{"formula": "MgCoAu", "sg": "#38", "case": "under 2.5 GPa pressure", "xc": "r²SCAN", "D(EF) [states/eV per atom]": 0.475, "DOS spin polarization near EF [%]": -35.21, "largest local spin magnetic moment μ_spin [μ_B]": 1.895}
{"formula": "WMoN2", "sg": "#164", "xc": "PBE", "cell volume per atom [Å3/atom]": 10}
{"formula": "TiHfCN", "sg": "P4/mmm", "case": "+2% biaxial strain in the (001) plane", "xc": "PBEsol", "strain component in the direction normal to (001) [%]": -0.786}
{"formula": "monoclinic KO3Cl", "xc": "HSE06@PBE", "calculated Eg [eV]": 7.1, "measured": "band gap = 8.0 eV (reflection and photoemission yield spectra)"}
{"formula": "GeSiO4", "sg": "#65", "case": "uniaxially strained by +2.4% along [001], zero transverse strain", "xc": "rSCAN", "calculated Eg (direct) [eV]": 3.423}
{"formula": "InCrBr3", "sg": "#14", "xc": "r²SCAN+rVV10", "magnetization M [μB/atom]": 0.8}
{"formula": "VWC2", "sg": "#25", "xc": "PET-MAD-S 1.6 (machine-learned potential)", "B0 [GPa]": 274}
{"formula": "W3MoS6Se2", "sg": "#44", "xc": "PBE+D3(BJ)", "remark": "doubtful", "CBM effective mass [m0]": 0.58}
{"formula": "MoSe2", "case": "two-dimensional (2D) nanosheet, under an in-plane biaxial strain of +1%", "xc": "r²SCAN", "mean NN distance [Å]": 2.540, "vertical height h between the lowest and highest atoms [Å]": 3.288, "minimum first-shell distance around Se [Å]": 2.540, "maximum first-shell bond length around selenium [Å]": 2.540}
{"formula": "Mg3Zn2CdO6", "sg": "#6", "case": "uniaxial [010] strain of -2.4%", "xc": "HSE06@PBE", "calculated Eg [eV]": 2.7}
{"formula": "19H-SiC", "sg": "#156", "case": "+3% (0001) biaxial strain", "xc": "HSE06@PBE", "calculated Eg [eV]": 2.7, "measured": "unstrained SiC (phase not stated): band gap = 3.26 eV"}
{"formula": "WMoO4", "sg": "#30", "case": "lattice parameters set to WTiO4 values", "xc": "PBEsol", "density of states within about 0.4 eV of the Fermi energy [states/eV per atom]": 0.396}
{"formula": "MoFe3Ge4", "sg": "R3", "xc": "PBEsol", "cell volume per atom [Å3/atom]": 13}
{"formula": "SnGe3Se4", "sg": "#8", "case": "[001]–[010] shear strain: +2.25%", "xc": "PET-OMat-S (machine-learned potential)", "elastic strain energy [meV atom⁻¹]": 1.655, "τ_shear [GPa]": 0.914}
{"formula": "LiBr", "sg": "#194", "case": "-1% (10-10) biaxial strain", "xc": "PET-OMAD-S+D3(BJ) (machine-learned potential)", "elastic strain energy [meV atom⁻¹]": 0.755, "half-trace of the in-plane stress tensor (compression negative) [GPa]": -0.678}
{"formula": "MoAg", "sg": "#65", "case": "+2.4% (010) biaxial strain", "xc": "WC", "density of states within about 0.2 eV of the Fermi energy [states/eV per atom]": 0.662, "mean Fermi speed [10⁵ m/s]": 5.623}
{"formula": "Ti2SiGe", "sg": "C2/m", "xc": "RPBE", "density of states within about 0.2 eV of the Fermi energy [states/eV per atom]": 0.568, "Hill-averaged shear modulus GH [GPa]": 49.53, "aggregate Young's modulus Y (VRH) [GPa]": 129.8}
{"formula": "Ta2NbWO8", "sg": "#44", "xc": "PBE", "density of states within about 0.4 eV of the Fermi energy [states/eV per atom]": 0.386}
{"formula": "tetragonal perovskite BaTiO3", "case": "-1% (100) biaxial strain", "xc": "PBEsol", "cell volume per atom [Å3/atom]": 12, "measured": "unstrained BaTiO3 (P4mm): volume = 12.85 Å³/atom (diffraction)"}
{"formula": "Y2GaN3", "sg": "#164", "case": "under 10 GPa pressure", "xc": "PBEsol", "Hill-averaged shear modulus GH [GPa]": 93.72, "aggregate Young's modulus Y (VRH) [GPa]": 246.4, "single-crystal elastic constant C11 [GPa]": 363.7, "single-crystal elastic constant C12 [GPa]": 169.9, "single-crystal elastic constant C13 [GPa]": 137.8}
{"formula": "HfSnS4", "sg": "#10", "xc": "LDA", "remark": "doubtful: it includes the strain energy of another functional's geometry", "formation enthalpy [eV atom⁻¹]": -1.0}
{"formula": "Bi2Te2Se", "case": "sheet", "xc": "LDA", "orientationally averaged effective hole mass (harmonic average) [m0]": 0.296}
{"formula": "PbSi4C2Ge3", "sg": "#160", "case": "+1.2% (0001) biaxial strain", "xc": "rev-vdW-DF2", "strain component in the direction normal to (0001) [%]": -0.389}
{"formula": "β-quartz SiO2", "case": "-0.8% (10-10) biaxial strain", "xc": "HSE06@PBE", "calculated Eg (direct) [eV]": 7.621, "measured": "unstrained SiO2 (P42/mnm): optical gap = 8.75 eV (single crystal, 290 K, optical absorption threshold)"}
{"formula": "Nb2CS2", "case": "two-dimensional (2D) nanosheet, uniaxial ε = +1% along the shortest lattice translation", "xc": "r²SCAN", "density of states within about 0.2 eV of the Fermi energy [states/eV per atom]": 0.278}
{"formula": "Fe5Co3", "sg": "#229", "case": "+1.6% biaxial strain in (001), no Poisson relaxation", "xc": "SevenNet-l3i5 (machine-learned potential)", "elastic strain energy [meV atom⁻¹]": 3.488, "half-trace of the in-plane stress tensor (compression negative) [GPa]": 2.011}
{"formula": "Zr3O", "sg": "R32", "case": "-3% uniaxial strain along [11-20]", "xc": "SevenNet-0 (machine-learned potential)", "cell volume per atom [Å3/atom]": 18, "measured": "unstrained Zr3O (R-3c): volume = 17.83 Å³/atom (diffraction)"}
{"formula": "Fe5Co3Pt2", "sg": "#123", "case": "-2% (001) biaxial strain", "xc": "PBEsol", "strain component in the direction normal to (001) [%]": 2.737}
{"formula": "Ga2BAs3", "sg": "#156", "case": "+1% (0001) biaxial strain", "xc": "PBEsol", "elastic strain energy [meV atom⁻¹]": 2.180, "half-trace of the in-plane stress tensor (compression negative) [GPa]": 1.732}
{"formula": "WMoS4", "sg": "#160", "case": "uniaxial [11-20] strain of +1%", "xc": "SevenNet-l3i5+D3(BJ) (machine-learned potential)", "cell volume per atom [Å3/atom]": 17}
{"formula": "InBP2", "sg": "#164", "case": "lattice parameters set to ScBP2 values", "xc": "r²SCAN", "mean NN distance [Å]": 2.244, "mean bond length between the In site and its 6 nearest neighbours [Å]": 2.622}
{"formula": "RbCu3HfSe4", "sg": "#215", "xc": "MACE-MPA-0 (machine-learned potential)", "cell volume per atom [Å3/atom]": 28}